Calculated properties

| compound | space group | case | lab value | functional | remark | highest optical phonon frequency at Γ [cm⁻¹] |
|---|---|---|---|---|---|---|
| Ti2RhC | P6_3/mmc | - | - | DFT (PBEsol) | without LO-TO splitting | 631 |
| CsRbK2Br4 | P2/m | - | - | PET-OMat-S+D3(BJ) (machine-learned potential) | without LO-TO splitting | 125 |
| TaWZr2C4 | P2/m | - | - | DFT (PBEsol) | without LO-TO splitting | 697 |
| AgHg2TlTe4 | I-42m | - | - | DFT (PBEsol) | without LO-TO splitting | 145 |
| Pb3CdSSe3 | Imm2 | -0.5% biaxial strain in the (001) plane | - | rVV10 | without LO-TO splitting | 200 |
| CsCu3O2 | P-3m1 | - | - | DFT (PBEsol) | without LO-TO splitting | 626 |
| B1 CaO | - | - | highest zone-centre phonon 295 cm⁻¹ (infrared dielectric response) | r²SCAN+D3(BJ)-ATM | without LO-TO splitting | 291 |
| ScBiS3 | R3c | +0.8% [1-100] uniaxial strain | - | DFT (PBEsol) | without LO-TO splitting | 336 |